DFT results

According to r2SCAN meta-GGA, VSmSb$_{3}$ in Pbcm, #57 (without spin polarization) has a formation energy of -0.6 eV per atom.
At the r2SCAN+rVV10 level, InAl4Sb5 in I-4 shows a formation energy of -0.2 eV per atom.
According to r2SCAN meta-GGA, SiPN3 in P21 has a formation energy of -0.8 eV per atom.
At the r2SCAN meta-GGA level, strontium orthoborate (Sr$_{3}$(BO$_{3}$)$_{2}$) in R$\bar{3}$c, #167 shows a formation energy of -3.1 eV per atom.
At the r2SCAN meta-GGA level, PtFe$_{8}$ in I4/mmm, #139 shows a formation energy of -0.1 eV per atom.
At the r2SCAN+rVV10 level, NdSb in Fm-3m shows a formation energy of -1.4 eV per atom. As measured, NdSb (Fm-3m) has a formation enthalpy of -58.8 kcal/mol (NaCl type).
According to r2SCAN meta-GGA, NbSr$_{2}$O$_{4}$ in I4/mmm, #139 has a formation energy of -3.0 eV per atom.
At the r2SCAN+rVV10 level, Th$_{3}$CaN$_{4}$ in Pm$\bar{3}$m, #221 shows a formation energy of -1.7 eV per atom.
According to r2SCAN+rVV10, Zr$_{3}$Te$_{2}$ in I4/mmm, #139 has a formation energy of -0.9 eV per atom.
At the r2SCAN meta-GGA level, MoYN$_{3}$ in C2/c, #15 shows a formation energy of -1.1 eV per atom.
According to r2SCAN+U, double perovskite In$_{2}$MnNiO$_{6}$ has a formation energy of -1.8 eV per atom.
According to r2SCAN+rVV10, Sn$_{2}$Zn$_{2}$As$_{3}$P in C2, #5 has a formation energy of -0.3 eV per atom.
At the r2SCAN+U level, MgZnFe4O8 in F-43m shows a formation energy of -1.9 eV per atom.
According to r2SCAN meta-GGA, Co2GaAl in Fm-3m has a formation energy of -0.4 eV per atom.
According to r2SCAN meta-GGA, NbMg$_{2}$N$_{3}$ in C2/c, #15 has a formation energy of -1.2 eV per atom.
At the r2SCAN meta-GGA level, GeO in P212121 shows a formation energy of -1.2 eV per atom. Experimentally, GeO (phase not stated) has a formation enthalpy of -262 kJ/mol (298 K).
At the r2SCAN meta-GGA level, B1 cerium antimonide shows a formation energy of -1.4 eV per atom. In experiments on it, the formation enthalpy is -252 kJ/mol, or -1.306 eV/atom (calorimetry).
At the r2SCAN meta-GGA level, Ni$_{3}$Ca$_{4}$C$_{5}$ in C2/m, #12 shows a formation energy of -0.3 eV per atom.
At the r2SCAN meta-GGA level, Zr$_{2}$N$_{2}$Se in P6$_{3}$/mmc, #194 shows a formation energy of -1.9 eV per atom.
At the r2SCAN+rVV10 level, MoGa2 in Fddd shows a formation energy of -0.1 eV per atom.
According to r2SCAN+rVV10, kieserite (MgSO$_{4}$·H$_{2}$O) has a formation energy of -1.8 eV per atom. Experiment gives it a formation enthalpy of -1602.1 kJ/mol for MgSO4(H2O) (kieserite, 298 K).
According to r2SCAN+rVV10, InSbS$_{2}$ in R$\bar{3}$m, #166 has a formation energy of -0.4 eV per atom.
According to r2SCAN meta-GGA, La3ScO6 in Ia-3 has a formation energy of -3.6 eV per atom.
According to r2SCAN meta-GGA, La3Au3Bi4 in I-43d has a formation energy of -0.9 eV per atom.